r2SCAN gives Nb₂V₄Co₃N₃ (space group #15) a net magnetic moment μ of 0.43 μ_B/atom. r2SCAN+U gives LaPuCl₆ (space group #174) a net magnetic moment μ of 0.62 μ_B/atom. r2SCAN predicts that Ra₂AcOsO₆ (space group #225) has a net magnetic moment μ of 0.00 μ_B/atom. r2SCAN predicts that UFe6Ga6 (space group Immm) has a net magnetic moment μ of 0.89 μ_B/atom. When it is measured, the saturation moment per atom is 0.9462 μB (5 K, magnetization along the easy a axis).